Calculated properties

- ordered Sn₀.₅Ge₀.₅S₀.₅Se₀.₅, 2D form: HSEsol (remark: doubtful) electron affinity 3.73 eV
- TaW₂ in Fmmm, (001) plane strained biaxially by -1.2%: MACE-MPA-0 (machine-learned potential) strain energy 7.540 meV/atom, direction-averaged in-plane stress σip (positive for tension) -6.119 GPa
- Mn3Co4 in R-3m: DFT (LDA) mean atomic volume 9.8 Å^3/atom
- TiSnS4 in P-3m1: PBE+D3(BJ) B0 40 GPa
- Al₂HfO₆Sr in Imm2: MACE-MPA-0 (machine-learned potential) (remark: without LO-TO splitting) highest optical phonon frequency at Γ 763 cm-1
- SrPd2AsGe in I4mm: PET-MAD-S 1.6 (machine-learned potential) frequency of the lowest Γ-point optical mode (negative values denote imaginary frequencies) 53.02 cm-1
- Cs₆Se₆SnZn in Cm: PET-OMat-S+D3(BJ) (machine-learned potential) frequency of the lowest Γ-point optical mode (negative values denote imaginary frequencies) 26.82 cm-1
- GaNi₂Ru in Fm-3m, under 8 GPa pressure: DFT-PBEsol magnetization M 0.27 Bohr magnetons per atom
- ordered InP₀.₂As₀.₄Sb₀.₄ in R3m: DFT-PBE mean atomic volume 31.6 Å^3/atom
- O₃PbTi in Imma: DFT-PBEsol D_calc 8.350 g/cm^3, mean NN distance 2.097 Å, a-axis length 5.543 Å, unit-cell edge length b 7.827 Å, lattice constant c 5.557 Å, average distance from the Ti site to its 6 nearest neighbors 1.965 Å; vs experiment: O3PbTi (P4mm): density = 7.9 g/cm³ (single crystal)
- S₂W in P6₃/mmc, under uniaxial strain of -1.2% in the [11-20] direction: PBE+D3(BJ) calculated minimum direct energy gap 1.900 eV; vs experiment: unstrained S2W (P63/mmc): smallest direct gap = 1.98 eV (300 K, A exciton transition energy, exciton binding not added)
- CuGaO₂ in Cmc2₁, (010) plane strained biaxially by +1.5%: rev-vdW-DF2 strain energy 1.259 meV/atom, direction-averaged in-plane stress σip (positive for tension) 1.310 GPa
- N₃Nb₅V in Cm: DFT (LDA) electronic DOS in a window of about ±0.2 eV centered on the Fermi energy 0.457 states/eV per atom
- BGaSbTi₆ in P-6, under uniaxial strain of +1% in the [0001] direction: DFT-PBE mean atomic volume 16.1 Å^3/atom
- BIn₄P₅ in Cm: HSE06@PBE calculated minimum direct energy gap 1.312 eV
- ordered Zr₀.₇₅Hf₀.₂₅Se₂ in R-3m: DFT-PBEsol heat of formation -1.09 eV per atom
- Ir₂O₇Pb₂ pyrochlore, (111) plane strained biaxially by +2%: PET-OMat-S+D3(BJ) (machine-learned potential) mean atomic volume 12.9 Å^3/atom
- TaCo2 in Fd-3m: DFT (r2SCAN) (remark: doubtful) mean atomic volume 12.8 Å^3/atom; vs experiment: volume = 12.59 Å³/atom (diffraction)
- Co₃Fe₂Pt₃ in P4mm: DFT-PBE (remark: doubtful: it includes the strain energy of another functional's geometry) heat of formation -0.10 eV per atom
- As₆Ga₂In₃Sc in Cm: DFT-PBE calculated minimum direct energy gap 0.238 eV
- ordered Hf₀.₅Zr₀.₂₅Ti₀.₂₅O₂ in P-42m, under uniaxial strain of -0.75% in the [100] direction: DFT-PBEsol (remark: doubtful) hole conductivity effective mass (directional harmonic mean) 2.295 m_0
- Co₃PdSi₈ in Cmmm: DFT-PBE electronic DOS in a window of about ±0.4 eV centered on the Fermi energy 0.264 states/eV per atom
- ordered Mg₀.₂₅Zn₀.₇₅S in P3m1, (0001) plane strained biaxially by +0.75%: DFT-PBEsol strain perpendicular to the (0001) plane -0.501 %
- ordered Cd₀.₅Mg₀.₅S₀.₅Se₀.₅ in Pmm2: DFT (LDA) θD^el 232.5 K